DFT results

rSCAN run on Mg2PbZnSe4 (I-42m) (remark: doubtful: it includes the strain energy of another functional's geometry) finished: formation energy = -1.01 eV per atom
HSE12+SOC run on PtTe₂ (No. 164), ε = +1% along [112̄0], all other strain components zero finished: calculated band gap = 0.00 eV; vs measured: PtTe2 (1T monolayer, P-3m1): band gap = 0.51 eV (monolayer, film, scanning tunneling spectroscopy)
DFT-HSE06 run on Ca2Pb3O8 (C2/m) finished: calculated band gap = 2.55 eV
r²SCAN+rVV10 run on Ba3Sn2PbO9 (P-3m1) finished: formation energy = -2.36 eV per atom
DFT (LDA) run on Ca₂BiSbO₆ (No. 146) finished: electron effective mass = 0.70 electron masses
optB88-vdW run on FrZnI3 (P63/mmc) finished: volume = 40.0 Å³ per atom
PET-OMat-S (machine-learned potential) run on LaPtPdIn (No. 160) finished: shear modulus (Hill average) = 30.10 GPa, Young's modulus (Hill average) = 80.69 GPa, elastic constant C11 = 145.1 GPa, elastic constant C12 = 79.15 GPa, elastic constant C13 = 57.02 GPa, elastic constant C33 = 102.6 GPa
DFT-PBEsol run on ZnTe (remark: without LO-TO splitting) finished: highest zone-center phonon = 181 cm⁻¹; vs measured: highest zone-centre phonon = 176.8 cm⁻¹ (inelastic neutron scattering at room temperature)
vdW-DF-cx run on TiPtSi (No. 189) (remark: doubtful: it includes the strain energy of another functional's geometry) finished: formation energy = -1.00 eV per atom
WC run on RhSc3S6 (R-3) finished: formation energy = -1.56 eV per atom
SOGGA run on MoSi2-type Au₂Al, +1% biaxial strain in (001), no Poisson relaxation finished: density of states within about 0.2 eV of the Fermi level = 0.244 states/eV per atom, mean Fermi velocity = 11.37 10⁵ m/s, energy relative to the unstrained cell = 3.210 meV/atom, mean in-plane stress, positive in tension = 3.128 GPa
DFT-HSE06 run on Pb₃Sn₂SeTe₄ (No. 166) finished: calculated smallest direct gap = 0.700 eV
DFT-r2SCAN run on RbLiMgSe₂ (No. 119) finished: electron effective mass = 0.25 electron masses
DFT-PBEsol run on B-Ta₂O₅, (001)-plane biaxial strain: -1% finished: volume = 11.8 Å³ per atom; vs measured: unstrained Ta2O5 (Pmmm): volume = 12.73 Å³/atom (diffraction)
mTASK run on KInO₂ (No. 160) finished: calculated smallest direct gap = 4.451 eV
rVV10 run on ordered Ta₀.₂₅Nb₀.₇₅S₂ (No. 160) finished: lowest optical phonon at the zone centre (negative if imaginary) = 94.52 cm⁻¹